At the GGA-PBEsol level, monoclinic Si2GeSn (Cm, #8) shows a V/N of 24.8 Å³/atom. According to HSE, trigonal Mg2EuAs2 (P-3m1, #164) has a V/N of 24.6 Å³/atom. According to HSE, Cd3SSe2 (P3m1) has a V/N of 27.8 Å³/atom. According to LAK, Si5C (P3m1) has a V/N of 17.0 Å³/atom. According to GGA-PBEsol, orthorhombic Ba2Rh2Si5Ge (Amm2, #38) has a V/N of 19.1 Å³/atom. At the LDA level, cubic GeO (P213, #198) shows a V/N of 13.6 Å³/atom. At the r²SCAN level, orthorhombic HfTi2Os3Al6 (Imm2, #44) shows a V/N of 14.8 Å³/atom. According to GGA-PBEsol, V2Ir3In (P4/mmm) has a V/N of 14.5 Å³/atom. At the PET-MAD-S 1.6 (machine-learned potential) level, tetragonal BaMgAsBr (P4/nmm, #129) shows a V/N of 29.7 Å³/atom. At the PET-OMAD-S (machine-learned potential) level, trigonal Cd2STe (P3m1, #156) shows a V/N of 29.3 Å³/atom. At the GGA-PBEsol level, Sc7In (Fm-3m) shows a V/N of 23.1 Å³/atom. At the r2SCAN+rVV10 level, Ni4SnSiO8 (F-43m) (at 4 GPa) shows a V/N of 9.9 Å³/atom. At the LDA level, trigonal PbAg2S2 (P-3m1, #164) shows a V/N of 20.6 Å³/atom. According to LDA, trigonal RhCu2Al2 (P3m1, #156) has a V/N of 13.9 Å³/atom. According to r²SCAN, tetragonal NiCu4 (I4/m, #87) has a V/N of 11.2 Å³/atom. According to HSE, rhombohedral AuRhSe2 (R-3m, #166) has a V/N of 21.9 Å³/atom. According to rVV10, hexagonal B6P5N (P-62m, #189) has a V/N of 16.2 Å³/atom. At the optB88-vdW level, Sr4Zn (I4/m) shows a V/N of 43.5 Å³/atom. According to GGA-PBEsol, orthorhombic Hf2VIrO8 (Cmm2, #35) has a V/N of 11.2 Å³/atom. Measurements on AlPS4 (P222) find a volume of 23.99 Å³/atom (diffraction). According to LDA, tetragonal AlPS4 (I-4, #82) has a V/N of 20.7 Å³/atom. At the vdW-DF-C09 level, cubic HfRu2Ge (Fm-3m, #225) shows a V/N of 15.0 Å³/atom. At the PET-OMAD-S (machine-learned potential) level, trigonal Sc2InAlN4 (P3m1, #156) (under an applied pressure of 4 GPa) (remark: doubtful: the cell's symmetry or starting geometry may have kept it from a lower structure) shows a V/N of 13.1 Å³/atom. At the revTPSS level, tetragonal CaIrRuGe2 (I-4m2, #119) shows a V/N of 17.8 Å³/atom. According to SevenNet-l3i5 (machine-learned potential), Al7P6Sb (R3m) has a V/N of 21.9 Å³/atom.